When orthorhombic Co<sub>2</sub>WTa<sub>3</sub> (space group Fmm2, No. 42) (+0.75% equibiaxial strain in (001)) is calculated with HSE06, the mean atomic volume is 15 Å³/atom.
We ran SevenNet-0+D3(BJ) (machine-learned potential) on tetragonal PbO<sub>2</sub> (space group I4/m, No. 87) and found that its mean atomic volume is 18 Å³/atom. Experiment gives PbO2 (P42/mnm) a volume of 13.88 Å³/atom (diffraction).
When tetragonal LiBrF<sub>4</sub> (space group I-4, No. 82) is calculated with PET-MAD-S 1.6 (machine-learned potential) (remark: doubtful: it relaxed to a cell whose proportions differ from the given one's by over 8%), the mean atomic volume is 15 Å³/atom.
When tetragonal GaInLi<sub>2</sub>Te<sub>4</sub> (space group I-4, No. 82) (P = 8 GPa) is calculated with MS0, the mean atomic volume is 26 Å³/atom.
When hexagonal SnV<sub>4</sub>N<sub>2</sub>O (space group P-6m2, No. 187) is calculated with PET-OMat-S (machine-learned potential), the mean atomic volume is 12 Å³/atom.
We ran GGA-PBEsol on orthorhombic Ti<sub>3</sub>Ge<sub>2</sub>Si<sub>4</sub> (space group C222, No. 21) and found that its mean atomic volume is 14 Å³/atom.
We ran PET-MAD-S 1.6 (machine-learned potential) on InZn (space group I41/amd) and found that its mean atomic volume is 20 Å³/atom.
When Sc2Co (space group I4/mcm) is calculated with PET-OMat-S (machine-learned potential), the mean atomic volume is 19 Å³/atom. Experimentally, it has a volume of 19.04 Å³/atom (diffraction).
We ran r²SCAN on kesterite ZnCu<sub>2</sub>GeTe<sub>4</sub> and found that its mean atomic volume is 27 Å³/atom.
When rhombohedral RhRbTe<sub>2</sub> (space group R3m, No. 160) is calculated with MS1, the mean atomic volume is 30 Å³/atom.
We ran HSE12 on Sc2PN (space group P4/mmm) (at 1.5 GPa) and found that its mean atomic volume is 15 Å³/atom.
We ran r²SCAN on hexagonal NiRu<sub>2</sub>Mo (space group P-6m2, No. 187) (P = 4.5 GPa) and found that its mean atomic volume is 13 Å³/atom.
We ran MS-B86bl on monoclinic CuGaO<sub>2</sub> (space group C2/m, No. 12) and found that its mean atomic volume is 11 Å³/atom. As measured, CuGaO2 (R-3m) has a volume of 11.32 Å³/atom (diffraction).
We ran PET-OMat-S (machine-learned potential) on monoclinic Ga<sub>2</sub>In<sub>2</sub>SbAs<sub>3</sub> (space group Cm, No. 8) and found that its mean atomic volume is 28 Å³/atom.
When cubic ScSe (space group F-43m, No. 216) is calculated with vdW-DF-cx, the mean atomic volume is 27 Å³/atom. When ScSe (Fm-3m) is measured, the volume is 20.09 Å³/atom (diffraction).
When CaSnO3 (space group Cmcm) is calculated with PBEsol+D3(BJ), the mean atomic volume is 12 Å³/atom. In the lab, CaSnO3 (Pm-3m) shows a volume of 10.97 Å³/atom (diffraction).
We ran r²SCAN on trigonal ZnLiRbF<sub>6</sub> (space group P312, No. 149) (-1.5% uniaxial strain parallel to [0001]) and found that its mean atomic volume is 15 Å³/atom.
We ran HSE06 on Al2SiGeP2 (space group Cm) and found that its mean atomic volume is 21 Å³/atom.
When tetragonal HgCs<sub>2</sub>S<sub>2</sub> (space group I4/mmm, No. 139) is calculated with BEEF-vdW, the mean atomic volume is 46 Å³/atom.
When rhombohedral Sc<sub>2</sub>Se<sub>3</sub> (space group R-3m, No. 166) is calculated with HSE06+D3, the mean atomic volume is 25 Å³/atom.
When Ti3NbV2Bi2 (space group I4mm) is calculated with HSE06, the mean atomic volume is 18 Å³/atom.
We ran SCAN+rVV10 on orthorhombic Ag<sub>2</sub>Se (space group P2<sub>1</sub>2<sub>1</sub>2<sub>1</sub>, No. 19) and found that its mean atomic volume is 20 Å³/atom. In experiments on it, the volume is 19.80 Å³/atom (diffraction).
When rhombohedral HfMgO<sub>3</sub> (space group R3c, No. 161) is calculated with rSCAN, the mean atomic volume is 11 Å³/atom.
When trigonal Ge<sub>3</sub>S<sub>2</sub>Se<sub>3</sub>Te (space group P3m1, No. 156) is calculated with r²SCAN+rVV10, the mean atomic volume is 23 Å³/atom.
We ran HSE06 on tetragonal AgRuTi<sub>4</sub> (space group P4/mmm, No. 123) and found that its mean atomic volume is 16 Å³/atom.
When Pd5Al (space group C2/m) is calculated with r²SCAN-L, the mean atomic volume is 15 Å³/atom.
When AlInO2 (space group I4mm) is calculated with HISS, the mean atomic volume is 15 Å³/atom.
We ran HSEsol+SOC on monoclinic RbCsO<sub>2</sub>Cl (space group Cm, No. 8) and found that its mean atomic volume is 28 Å³/atom.
When triclinic In<sub>3</sub>TlH<sub>4</sub>O<sub>4</sub> (space group P1, No. 1) is calculated with HSE06+D3(BJ), the mean atomic volume is 15 Å³/atom.
We ran LDA on Ga2Te3 (space group I41md) (+1.5% biaxial strain in the (001) plane) and found that its mean atomic volume is 34 Å³/atom.
We ran optPBE-vdW on rhombohedral BiSc<sub>2</sub>NaO<sub>6</sub> (space group R3, No. 146) (P = 4 GPa) and found that its mean atomic volume is 13 Å³/atom.
When MgO2 (space group Pa-3) (-4.5% biaxial strain in the (001) plane) is calculated with HISS, the mean atomic volume is 9 Å³/atom.